| formula | symmetry | experiment | theory | result |
|---|---|---|---|---|
| Sr4BiO(PO4)3 | P21/m | - | r²SCAN | enthalpy of formation -2.9 eV/atom |
| CuPt-ordered Ga2AsP | - | Ga2AsP (alloy, F-43m): band gap 2.0 eV (300 K); GaP0.5As0.5 (alloy, F-43m): smallest direct gap 2.04 eV (polycrystal, 1e+17 carriers per cm³, 300 K, electroreflectance) | HSE | theoretical direct band gap 1.86 eV; theoretical E_g (with SOC) 1.78 eV |
| Bi14WO24 | I4/m | - | r²SCAN | volume dependence of the magnetic moment, ∂ln m/∂ln V 0.87; bulk modulus 52.6 GPa |
| Li3SrCuN2 | I41md | - | r2SCAN shifted to the HSE06 gap | n_∞ 2.54; high-frequency relative permittivity 6.46; refractive index at a wavelength of 589 nm 2.78; double refraction at long wavelengths 0.244; birefringence at a wavelength of 589 nm 0.183; direct optical absorption onset E_onset at 1 μm⁻¹ 1.53 eV |
| LaZnInTe3 | Cmcm | - | r2SCAN+rVV10 | elastic constant C44 0.3 GPa; elastic constant C55 18.8 GPa; elastic constant C66 20.1 GPa |
| Zr2Nb4C3P3 | C2/c | - | r²SCAN | N(E_F) 0.26 per eV per atom |
| SrHgPb | P63mc | - | r²SCAN | reflectance at 450 nm 62 %; reflectance at 550 nm 67 %; reflectance at 633 nm 63 %; reflectance at 650 nm 62 % |
| In5GaF8 | I-4 | - | r²SCAN | shortest Ga–F distance 1.78 Å; shortest In–F distance 2.35 Å |
| Y2ZnTiO6 | R3 | - | r2SCAN + SOC | r²SCAN energy gap with spin-orbit interaction 3.81 eV |
| La2Bi | I4/mmm | - | r2SCAN+rVV10 | number of electrons in occupied 5d states per La atom 2.2; barycentre of the filled part of the La 5d band referenced to the Fermi energy -1.50 eV; number of electrons in occupied 4f states per La atom 0.1; barycentre of the filled part of the La 4f band referenced to the Fermi energy -1.28 eV; number of electrons in occupied 6s states per Bi atom 1.6; barycentre of the filled part of the Bi 6s band referenced to the Fermi energy -10.89 eV |
| Rb4Y3ScS8 | R-3m | - | r2SCAN+rVV10 | basal-plane hole effective mass 0.63 m_e; hole effective mass along the c axis 4.5 m_e |
| Rb3Ba2PuO6 | C2/m | - | r2SCAN+U | number of electrons in occupied 5f states per Pu atom 4.6; occupied Pu 5f band centre relative to the VBM -1.56 eV; number of electrons in occupied 2p states per O atom 5.1; occupied O 2p band centre relative to the VBM -1.76 eV |